Simulation summary

When CuLi₂AsO₄ (space group Pmn2₁, orthorhombic) is calculated with r2SCAN shifted to the HSE06 gap, the n (E ∥ a, λ = 589 nm) is 1.87, the refractive index at 589 nm for light polarized along b is 1.86 and the c-axis refractive index at 589 nm is 1.88.
We ran r2SCAN+rVV10 shifted to the HSE06 gap on NaH3 (space group C2/m) and found that its refractive index at 589 nm for light polarized along b is 1.45, its refractive index at 589 nm in a direction 34° from the a axis is 1.48 and its principal refractive index at 589 nm (axis inclined 47° to c) is 1.55.
When NaNi₂(SeO₄)₂(OH)·H₂O (space group Cm, monoclinic) is calculated with r2SCAN+U shifted to the HSE06 gap, the principal refractive index at 589 nm (axis inclined 26° to c) is 1.76, the refractive index at 589 nm for light polarized along b is 1.77 and the refractive index at 589 nm in a direction 50° from the a axis is 1.81.
When Li2PuSbS4 (space group P2/m) is calculated with r2SCAN shifted to the HSE06 gap, the n(589 nm) for E ⊥ bc is 2.83, the principal refractive index at 589 nm (axis inclined 7° to c) is 3.10 and the n(589 nm, E nearly ⊥ ac) is 3.13.
When GaO(OH) (Pnma) is measured, the refractive index is 1.84 (orthorhombic, single value) and the refractive index is 1.827 (at 589 nm). We ran r2SCAN shifted to the HSE06 gap on α-gallium oxyhydroxide (space group Pnma, orthorhombic) and found that its n (E ∥ a, λ = 589 nm) is 1.82, its refractive index at 589 nm for light polarized along b is 1.82 and its c-axis refractive index at 589 nm is 1.83.
We ran r2SCAN shifted to the HSE06 gap on Sr2PrSbO6 (space group P21/c) and found that its refractive index (589 nm, nearly ⊥ ab plane) is 1.90, its refractive index at 589 nm for light polarized along b is 1.91 and its refractive index at 589 nm in a direction 10° from the a axis is 1.92.
We ran r2SCAN+rVV10 shifted to the HSE06 gap on C₇H₁₀Cl₃NO₄ (space group P3₁, trigonal) and found that its refractive index at 589 nm (E ⊥ c) is 1.63 and its c-axis refractive index at 589 nm is 1.67.
When C12H22N6O10 (space group P-1) is calculated with r2SCAN+rVV10 shifted to the HSE06 gap, the refractive index for 589 nm light polarised at an angle of 22° to the b-axis is 1.54, the refractive index at 589 nm in a direction 34° from the a axis is 1.68 and the principal refractive index at 589 nm (axis inclined 21° to c) is 1.78.
We ran r2SCAN shifted to the HSE06 gap on CsNpBS4 (space group P21/m) and found that its refractive index at 589 nm for light polarized along b is 2.35, its principal refractive index at 589 nm (axis inclined 38° to c) is 2.46 and its refractive index at 589 nm in a direction 22° from the a axis is 2.86.
We ran r2SCAN shifted to the HSE06 gap on AgYO₂ (space group R3̄m, rhombohedral) and found that its refractive index at 589 nm (E ⊥ c) is 2.19 and its c-axis refractive index at 589 nm is 2.10.
We ran r2SCAN shifted to the HSE06 gap on Cu₅PS₄Cl₂ (space group Amm2, orthorhombic) and found that its n (E ∥ a, λ = 589 nm) is 2.80, its refractive index at 589 nm for light polarized along b is 2.97 and its c-axis refractive index at 589 nm is 2.81.
When ZrCaTeO₆ (space group P3̄1c, trigonal) is calculated with r2SCAN shifted to the HSE06 gap, the refractive index at 589 nm (E ⊥ c) is 1.93 and the c-axis refractive index at 589 nm is 1.81.
We ran r2SCAN+rVV10 shifted to the HSE06 gap on TlRbB₂Cl₈ (space group P3̄, trigonal) and found that its refractive index at 589 nm (E ⊥ c) is 1.75 and its c-axis refractive index at 589 nm is 1.74.
We ran r2SCAN+rVV10 shifted to the HSE06 gap on PtSc7Br12 (space group R-3) and found that its refractive index at 589 nm (E ⊥ c) is 2.93 and its c-axis refractive index at 589 nm is 1.40.
When Fe₂KI₈ (space group C2/m, monoclinic) is calculated with r2SCAN+U+rVV10 shifted to the HSE06 gap, the principal refractive index at 589 nm (axis close to the bc-plane normal) is 2.21, the refractive index at 589 nm for light polarized along b is 2.47 and the principal refractive index at 589 nm (axis inclined 4° to c) is 3.09.
We ran r2SCAN+rVV10 shifted to the HSE06 gap on RuKHCl₆ (space group P1̄, triclinic) and found that its refractive index at 589 nm for light polarized along b is 0.83, its refractive index at 589 nm in a direction 7° from the a axis is 2.22 and its refractive index (589 nm, nearly ⊥ ab plane) is 2.44.
We ran r2SCAN+U+rVV10 shifted to the HSE06 gap on NiHg₂K₂Br₈ (space group P1̄, triclinic) and found that its principal refractive index at 589 nm (axis inclined 13° to c) is 1.94, its refractive index for 589 nm light polarised at an angle of 54° to the b-axis is 1.97 and its refractive index at 589 nm in a direction 40° from the a axis is 2.27.
Experimentally, Mn3(BO3)2 (Pnnm) has a refractive index of 1.792 (jimboite, at 589 nm, least principal value) and a refractive index of 1.821 (at 589 nm, greatest principal value). When Mn3(BO3)2 (space group Pnnm) is calculated with r2SCAN+U shifted to the HSE06 gap, the n (E ∥ a, λ = 589 nm) is 1.83, the refractive index at 589 nm for light polarized along b is 1.81 and the c-axis refractive index at 589 nm is 1.81.
We ran r2SCAN shifted to the HSE06 gap on Pb₃Ra₂O₈ (space group C2/m, monoclinic) and found that its n (E ∥ a, λ = 589 nm) is 2.11, its refractive index at 589 nm for light polarized along b is 2.17 and its refractive index n for 589 nm light polarised normal to (001) is 2.17.
We ran r2SCAN+U shifted to the HSE06 gap on LaCeAs₂O₈ (space group I4̄m2, tetragonal) and found that its refractive index at 589 nm (E ⊥ c) is 1.77 and its c-axis refractive index at 589 nm is 1.85.
When KAcCuO3 (space group C2/m) is calculated with r2SCAN shifted to the HSE06 gap, the principal refractive index at 589 nm (axis inclined 5° to c) is 1.85, the principal refractive index at 589 nm (axis close to the bc-plane normal) is 2.02 and the refractive index at 589 nm for light polarized along b is 2.84.
We ran r2SCAN+rVV10 shifted to the HSE06 gap on C₆H₁₈N₄O₇S₂ (space group P1̄, triclinic) and found that its refractive index for 589 nm light polarised at an angle of 7° to the b-axis is 1.60, its refractive index at 589 nm in a direction 36° from the a axis is 1.65 and its principal refractive index at 589 nm (axis inclined 49° to c) is 1.66.
We ran r2SCAN shifted to the HSE06 gap on IrAuS₂ (space group C2/c, monoclinic) and found that its refractive index at 589 nm for light polarized along b is 3.99, its principal refractive index at 589 nm (axis inclined 28° to c) is 4.19 and its refractive index at 589 nm in a direction 11° from the a axis is 4.74.
When CdBr2 (space group R-3m) is calculated with r2SCAN+rVV10 shifted to the HSE06 gap, the refractive index at 589 nm (E ⊥ c) is 2.06 and the c-axis refractive index at 589 nm is 2.03.
When MoBa₂O₅ (space group I4mm, tetragonal) is calculated with r2SCAN shifted to the HSE06 gap, the refractive index at 589 nm (E ⊥ c) is 2.01 and the c-axis refractive index at 589 nm is 1.93.
We ran r2SCAN shifted to the HSE06 gap on BiAlP₂O₈ (space group C2/m, monoclinic) and found that its refractive index at 589 nm for light polarized along b is 1.81, its n(589 nm) for E ⊥ bc is 1.84 and its c-axis refractive index at 589 nm is 1.88.
We ran r2SCAN shifted to the HSE06 gap on Bi₂TmO₄Cl (space group P4/mmm, tetragonal) and found that its refractive index at 589 nm (E ⊥ c) is 2.31 and its c-axis refractive index at 589 nm is 2.25.
When Pb₂CaI₆ (space group R3̄m, rhombohedral) is calculated with r2SCAN+rVV10 shifted to the HSE06 gap, the refractive index at 589 nm (E ⊥ c) is 2.47 and the c-axis refractive index at 589 nm is 2.43.
When RbAsH₂ (space group Pmmn, orthorhombic) is calculated with r2SCAN shifted to the HSE06 gap, the n (E ∥ a, λ = 589 nm) is 1.82, the refractive index at 589 nm for light polarized along b is 2.03 and the c-axis refractive index at 589 nm is 1.89.
When Co₂Mn₃CrP₆O₂₄ (space group P1, triclinic) is calculated with r2SCAN+U shifted to the HSE06 gap, the principal refractive index at 589 nm (axis inclined 35° to c) is 2.06, the refractive index at 589 nm in a direction 34° from the a axis is 2.14 and the n(589 nm, E nearly ⊥ ac) is 2.20.
We ran r2SCAN+U shifted to the HSE06 gap on V₃O₇ (trivanadium heptoxide) (space group C2/c, monoclinic) and found that its principal refractive index at 589 nm (axis inclined 16° to c) is 2.32, its refractive index at 589 nm for light polarized along b is 2.39 and its refractive index at 589 nm in a direction 22° from the a axis is 2.41.
We ran r2SCAN+rVV10 shifted to the HSE06 gap on C₁₂H₁₉Cl₃O₂ (space group P2₁, monoclinic) and found that its refractive index at 589 nm in a direction 39° from the a axis is 1.61, its refractive index at 589 nm for light polarized along b is 1.64 and its principal refractive index at 589 nm (axis inclined 22° to c) is 1.66.